CaBe2P2 (P-3m1)
functional: PET-OMAD-S (machine-learned potential)
mean phonon thermal conductivity κph at a temperature of 300 K: 24.02 W m⁻¹ K⁻¹
in-plane (⊥ c) lattice thermal conductivity at room temperature: 26.55 W m⁻¹ K⁻¹
lattice thermal conductivity κL along c at room temperature: 18.98 W m⁻¹ K⁻¹
direction-averaged lattice contribution to the thermal conductivity at room temperature with every element isotopically pure: 24.78 W m⁻¹ K⁻¹

MgBe2N2 (P-3m1), +0.5% axial strain in the [0001] direction
functional: PET-MAD-S 1.6 (machine-learned potential)
mean phonon thermal conductivity κph at a temperature of 300 K: 35.52 W m⁻¹ K⁻¹
in-plane (⊥ c) lattice thermal conductivity at room temperature: 40.64 W m⁻¹ K⁻¹
lattice thermal conductivity κL along c at room temperature: 25.29 W m⁻¹ K⁻¹
direction-averaged lattice contribution to the thermal conductivity at room temperature with every element isotopically pure: 37.28 W m⁻¹ K⁻¹

O3-NaScO2 (R-3m)
functional: PET-OMat-S (machine-learned potential)
mean phonon thermal conductivity κph at a temperature of 300 K: 9.755 W m⁻¹ K⁻¹
in-plane (⊥ c) lattice thermal conductivity at room temperature: 12.20 W m⁻¹ K⁻¹
lattice thermal conductivity κL along c at room temperature: 4.861 W m⁻¹ K⁻¹
direction-averaged lattice contribution to the thermal conductivity at room temperature with every element isotopically pure: 9.758 W m⁻¹ K⁻¹

zinc-blende beryllium selenide, +1.5% axial strain in the [111] direction
functional: PET-OMAD-S+D3(BJ) (machine-learned potential)
mean phonon thermal conductivity κph at a temperature of 300 K: 115.6 W m⁻¹ K⁻¹
in-plane (⊥ c) lattice thermal conductivity at room temperature: 115.2 W m⁻¹ K⁻¹
lattice thermal conductivity κL along c at room temperature: 116.4 W m⁻¹ K⁻¹
direction-averaged lattice contribution to the thermal conductivity at room temperature with every element isotopically pure: 253.2 W m⁻¹ K⁻¹

halite (sodium chloride), under 6 GPa pressure
functional: GGA-PBEsol
remark: doubtful
mean phonon thermal conductivity κph at a temperature of 300 K: 14.23 W m⁻¹ K⁻¹
direction-averaged lattice contribution to the thermal conductivity at room temperature with every element isotopically pure: 14.57 W m⁻¹ K⁻¹
experiment: NaCl (halite, Fm-3m) at ambient pressure: thermal conductivity 6.5 W/(m K) (298 K)

zinc silicon nitride (ZnSiN2) (P3m1), under 1.5 GPa pressure
functional: PET-OMAD-S+D3(BJ) (machine-learned potential)
mean phonon thermal conductivity κph at a temperature of 300 K: 61.28 W m⁻¹ K⁻¹
in-plane (⊥ c) lattice thermal conductivity at room temperature: 68.38 W m⁻¹ K⁻¹
lattice thermal conductivity κL along c at room temperature: 47.10 W m⁻¹ K⁻¹
direction-averaged lattice contribution to the thermal conductivity at room temperature with every element isotopically pure: 71.17 W m⁻¹ K⁻¹

AlBP2 (R3m)
functional: PET-MAD-S 1.6 (machine-learned potential)
mean phonon thermal conductivity κph at a temperature of 300 K: 79.86 W m⁻¹ K⁻¹
in-plane (⊥ c) lattice thermal conductivity at room temperature: 76.68 W m⁻¹ K⁻¹
lattice thermal conductivity κL along c at room temperature: 86.22 W m⁻¹ K⁻¹
direction-averaged lattice contribution to the thermal conductivity at room temperature with every element isotopically pure: 81.12 W m⁻¹ K⁻¹

NaCl-type strontium selenide, under 4 GPa pressure
functional: GGA-PBEsol
mean phonon thermal conductivity κph at a temperature of 300 K: 23.97 W m⁻¹ K⁻¹
direction-averaged lattice contribution to the thermal conductivity at room temperature with every element isotopically pure: 25.78 W m⁻¹ K⁻¹

ringwoodite (magnesium orthosilicate), +1.6% axial strain in the [001] direction
functional: PET-OMAD-S (machine-learned potential)
mean phonon thermal conductivity κph at a temperature of 300 K: 27.95 W m⁻¹ K⁻¹
in-plane (⊥ c) lattice thermal conductivity at room temperature: 29.05 W m⁻¹ K⁻¹
lattice thermal conductivity κL along c at room temperature: 25.74 W m⁻¹ K⁻¹
direction-averaged lattice contribution to the thermal conductivity at room temperature with every element isotopically pure: 28.66 W m⁻¹ K⁻¹
experiment: unstrained Mg2SiO4 (forsterite, Pnma): thermal conductivity 0.034 W/(cm K) (ceramic), thermal conductivity 3.336 W/(m K) (ceramic), thermal conductivity 5.573 W/(m K)

zinc-blende CdS (F-43m), +1.2% biaxial strain in the (001) plane
functional: PET-OMAD-S (machine-learned potential)
mean phonon thermal conductivity κph at a temperature of 300 K: 17.86 W m⁻¹ K⁻¹
in-plane (⊥ c) lattice thermal conductivity at room temperature: 18.22 W m⁻¹ K⁻¹
lattice thermal conductivity κL along c at room temperature: 17.14 W m⁻¹ K⁻¹
direction-averaged lattice contribution to the thermal conductivity at room temperature with every element isotopically pure: 18.86 W m⁻¹ K⁻¹
experiment: unstrained CdS (P63mc): thermal conductivity 20 W/(m K) (along c, 300 K); unstrained CdS (greenockite, P63mc): thermal conductivity 14 W/(m K) (in the basal plane); unstrained CdS (wurtzite, P63mc): thermal conductivity 0.16 W/(cm K) (298 K)

diamond cubic silicon
functional: GGA-PBEsol
mean phonon thermal conductivity κph at a temperature of 300 K: 127.9 W m⁻¹ K⁻¹
direction-averaged lattice contribution to the thermal conductivity at room temperature with every element isotopically pure: 134.2 W m⁻¹ K⁻¹
experiment: thermal conductivity 156 W/(m K) (300 K, bulk)

Hf2N2S (P-3m1)
functional: GGA-PBEsol
remark: doubtful
mean phonon thermal conductivity κph at a temperature of 300 K: 13.06 W m⁻¹ K⁻¹
in-plane (⊥ c) lattice thermal conductivity at room temperature: 15.44 W m⁻¹ K⁻¹
direction-averaged lattice contribution to the thermal conductivity at room temperature with every element isotopically pure: 13.23 W m⁻¹ K⁻¹

half-Heusler ScNiSb, (001) plane strained biaxially by +2.25%
functional: PET-OMAD-S+D3(BJ) (machine-learned potential)
mean phonon thermal conductivity κph at a temperature of 300 K: 12.64 W m⁻¹ K⁻¹
in-plane (⊥ c) lattice thermal conductivity at room temperature: 12.19 W m⁻¹ K⁻¹
lattice thermal conductivity κL along c at room temperature: 13.54 W m⁻¹ K⁻¹
direction-averaged lattice contribution to the thermal conductivity at room temperature with every element isotopically pure: 12.94 W m⁻¹ K⁻¹
experiment: unstrained ScNiSb (F-43m): thermal conductivity 8.1 W/(m K) (295 K, measured total)

wurtzite zinc sulfide (P63mc), (0001) plane strained biaxially by +1.5%
functional: PET-OMAD-S (machine-learned potential)
mean phonon thermal conductivity κph at a temperature of 300 K: 35.13 W m⁻¹ K⁻¹
in-plane (⊥ c) lattice thermal conductivity at room temperature: 35.11 W m⁻¹ K⁻¹
lattice thermal conductivity κL along c at room temperature: 35.18 W m⁻¹ K⁻¹
direction-averaged lattice contribution to the thermal conductivity at room temperature with every element isotopically pure: 39.02 W m⁻¹ K⁻¹
experiment: unstrained ZnS (phase not stated): thermal conductivity 27 W/(m K) (polycrystal, CVD, multispectral grade), thermal conductivity 0.27 W/(cm K) (300 K, pulse method); unstrained ZnS (wurtzite, P63mc): thermal conductivity 27 W/(m K) (in the basal plane)

InAlP2 (P3m1)
functional: PET-OMAD-S (machine-learned potential)
mean phonon thermal conductivity κph at a temperature of 300 K: 34.28 W m⁻¹ K⁻¹
in-plane (⊥ c) lattice thermal conductivity at room temperature: 38.67 W m⁻¹ K⁻¹
lattice thermal conductivity κL along c at room temperature: 25.49 W m⁻¹ K⁻¹
direction-averaged lattice contribution to the thermal conductivity at room temperature with every element isotopically pure: 34.39 W m⁻¹ K⁻¹

Nowotny–Juza lithium zinc nitride, (111) plane strained biaxially by +3%
functional: PET-OMAD-S+D3(BJ) (machine-learned potential)
mean phonon thermal conductivity κph at a temperature of 300 K: 12.66 W m⁻¹ K⁻¹
in-plane (⊥ c) lattice thermal conductivity at room temperature: 12.34 W m⁻¹ K⁻¹
lattice thermal conductivity κL along c at room temperature: 13.30 W m⁻¹ K⁻¹
direction-averaged lattice contribution to the thermal conductivity at room temperature with every element isotopically pure: 14.17 W m⁻¹ K⁻¹

normal spinel magnesium aluminate
functional: PET-OMAD-S (machine-learned potential)
mean phonon thermal conductivity κph at a temperature of 300 K: 30.62 W m⁻¹ K⁻¹
direction-averaged lattice contribution to the thermal conductivity at room temperature with every element isotopically pure: 31.01 W m⁻¹ K⁻¹
experiment: thermal conductivity 14.6 W/(m K) (spinel, 300 K)

half-Heusler lithium zinc phosphide
functional: PET-OMAD-S (machine-learned potential)
mean phonon thermal conductivity κph at a temperature of 300 K: 9.301 W m⁻¹ K⁻¹
direction-averaged lattice contribution to the thermal conductivity at room temperature with every element isotopically pure: 9.495 W m⁻¹ K⁻¹

lithium fluoride (LiF) (Fm-3m), under 6 GPa pressure
functional: GGA-PBEsol
mean phonon thermal conductivity κph at a temperature of 300 K: 24.37 W m⁻¹ K⁻¹
direction-averaged lattice contribution to the thermal conductivity at room temperature with every element isotopically pure: 24.64 W m⁻¹ K⁻¹
experiment: LiF (Fm-3m) at ambient pressure: thermal conductivity 0.1 W/(cm K) (273 K, lattice part, isotopically pure 7Li)

zinc-blende cadmium selenide (F-43m), under 1.5 GPa pressure
functional: GGA-PBEsol
mean phonon thermal conductivity κph at a temperature of 300 K: 7.147 W m⁻¹ K⁻¹
direction-averaged lattice contribution to the thermal conductivity at room temperature with every element isotopically pure: 7.382 W m⁻¹ K⁻¹
experiment: CdSe (wurtzite, P63mc) at ambient pressure: thermal conductivity 6.2 W/(m K) (single crystal)

LiBGeO4 (I-4)
functional: PET-OMAD-S (machine-learned potential)
mean phonon thermal conductivity κph at a temperature of 300 K: 16.95 W m⁻¹ K⁻¹
in-plane (⊥ c) lattice thermal conductivity at room temperature: 17.00 W m⁻¹ K⁻¹
lattice thermal conductivity κL along c at room temperature: 16.86 W m⁻¹ K⁻¹
direction-averaged lattice contribution to the thermal conductivity at room temperature with every element isotopically pure: 17.61 W m⁻¹ K⁻¹

Al2BP3 (I-4m2), -0.5% axial strain in the [100] direction
functional: PET-OMat-S (machine-learned potential)
mean phonon thermal conductivity κph at a temperature of 300 K: 46.21 W m⁻¹ K⁻¹
in-plane (⊥ c) lattice thermal conductivity at room temperature: 50.46 W m⁻¹ K⁻¹
direction-averaged lattice contribution to the thermal conductivity at room temperature with every element isotopically pure: 46.57 W m⁻¹ K⁻¹

GaBAs2 (P-4m2), (001) plane strained biaxially by -1%
functional: PET-MAD-S 1.6 (machine-learned potential)
mean phonon thermal conductivity κph at a temperature of 300 K: 66.14 W m⁻¹ K⁻¹
in-plane (⊥ c) lattice thermal conductivity at room temperature: 71.54 W m⁻¹ K⁻¹
lattice thermal conductivity κL along c at room temperature: 55.33 W m⁻¹ K⁻¹
direction-averaged lattice contribution to the thermal conductivity at room temperature with every element isotopically pure: 69.55 W m⁻¹ K⁻¹

half-Heusler TiCoSb (F-43m), -1.2% biaxial strain in the (001) plane
functional: PET-OMAD-S (machine-learned potential)
mean phonon thermal conductivity κph at a temperature of 300 K: 19.46 W m⁻¹ K⁻¹
in-plane (⊥ c) lattice thermal conductivity at room temperature: 19.70 W m⁻¹ K⁻¹
lattice thermal conductivity κL along c at room temperature: 18.99 W m⁻¹ K⁻¹
direction-averaged lattice contribution to the thermal conductivity at room temperature with every element isotopically pure: 19.83 W m⁻¹ K⁻¹
experiment: unstrained TiCoSb (F-43m): thermal conductivity 12 W/(m K) (300 K); unstrained TiCoSb (half-Heusler, F-43m): thermal conductivity 24 W/(m K) (298 K), thermal conductivity 8.07 W/(m K) (300 K, lattice part, electronic part subtracted by Wiedemann-Franz law)

GaAl2N3 (I-4m2)
functional: PET-MAD-S 1.6 (machine-learned potential)
mean phonon thermal conductivity κph at a temperature of 300 K: 129.5 W m⁻¹ K⁻¹
in-plane (⊥ c) lattice thermal conductivity at room temperature: 149.9 W m⁻¹ K⁻¹
direction-averaged lattice contribution to the thermal conductivity at room temperature with every element isotopically pure: 135.9 W m⁻¹ K⁻¹

zinc-blende BP (F-43m), +1.2% biaxial strain in the (001) plane
functional: PET-OMat-S (machine-learned potential)
mean phonon thermal conductivity κph at a temperature of 300 K: 370.9 W m⁻¹ K⁻¹
in-plane (⊥ c) lattice thermal conductivity at room temperature: 370.9 W m⁻¹ K⁻¹
lattice thermal conductivity κL along c at room temperature: 370.9 W m⁻¹ K⁻¹
direction-averaged lattice contribution to the thermal conductivity at room temperature with every element isotopically pure: 411.9 W m⁻¹ K⁻¹
experiment: unstrained BP (F-43m): thermal conductivity 350 W/(m K) (300 K); unstrained BP (zincblende, F-43m): thermal conductivity 4.6 W/(cm K)

B2PSb (P-4m2), under 8 GPa pressure
functional: PET-OMat-S (machine-learned potential)
mean phonon thermal conductivity κph at a temperature of 300 K: 253.5 W m⁻¹ K⁻¹
in-plane (⊥ c) lattice thermal conductivity at room temperature: 282.2 W m⁻¹ K⁻¹
lattice thermal conductivity κL along c at room temperature: 196.1 W m⁻¹ K⁻¹
direction-averaged lattice contribution to the thermal conductivity at room temperature with every element isotopically pure: 331.5 W m⁻¹ K⁻¹

2H-MoSSe (P63mc), +1% biaxial strain in the (0001) plane
functional: PET-MAD-S 1.6+D3(BJ) (machine-learned potential)
mean phonon thermal conductivity κph at a temperature of 300 K: 36.98 W m⁻¹ K⁻¹
in-plane (⊥ c) lattice thermal conductivity at room temperature: 54.57 W m⁻¹ K⁻¹
lattice thermal conductivity κL along c at room temperature: 1.798 W m⁻¹ K⁻¹
direction-averaged lattice contribution to the thermal conductivity at room temperature with every element isotopically pure: 41.15 W m⁻¹ K⁻¹

Cd2SSe (P-4m2), -1% axial strain in the [001] direction
functional: PET-MAD-S 1.6 (machine-learned potential)
mean phonon thermal conductivity κph at a temperature of 300 K: 9.191 W m⁻¹ K⁻¹
in-plane (⊥ c) lattice thermal conductivity at room temperature: 9.190 W m⁻¹ K⁻¹
lattice thermal conductivity κL along c at room temperature: 9.192 W m⁻¹ K⁻¹
direction-averaged lattice contribution to the thermal conductivity at room temperature with every element isotopically pure: 9.504 W m⁻¹ K⁻¹

B3 aluminum phosphide
functional: PET-OMat-S (machine-learned potential)
mean phonon thermal conductivity κph at a temperature of 300 K: 89.62 W m⁻¹ K⁻¹
direction-averaged lattice contribution to the thermal conductivity at room temperature with every element isotopically pure: 89.62 W m⁻¹ K⁻¹
experiment: thermal conductivity 92 W/(m K) (cubic)

α-gallium nitride
functional: PET-OMAD-S (machine-learned potential)
mean phonon thermal conductivity κph at a temperature of 300 K: 206.1 W m⁻¹ K⁻¹
in-plane (⊥ c) lattice thermal conductivity at room temperature: 207.8 W m⁻¹ K⁻¹
lattice thermal conductivity κL along c at room temperature: 202.6 W m⁻¹ K⁻¹
direction-averaged lattice contribution to the thermal conductivity at room temperature with every element isotopically pure: 271.7 W m⁻¹ K⁻¹
experiment: thermal conductivity 2 W/(cm K) (wurtzite), thermal conductivity 2 W/(cm K) (single crystal, 1e+18 carriers per cm³, in the basal plane, 298 K, n-type, laser flash), thermal conductivity 200 W/(m K) (along c)

SrMg2Sb2 (P-3m1)
functional: PET-OMat-S (machine-learned potential)
mean phonon thermal conductivity κph at a temperature of 300 K: 5.257 W m⁻¹ K⁻¹
in-plane (⊥ c) lattice thermal conductivity at room temperature: 5.395 W m⁻¹ K⁻¹
lattice thermal conductivity κL along c at room temperature: 4.982 W m⁻¹ K⁻¹
direction-averaged lattice contribution to the thermal conductivity at room temperature with every element isotopically pure: 5.321 W m⁻¹ K⁻¹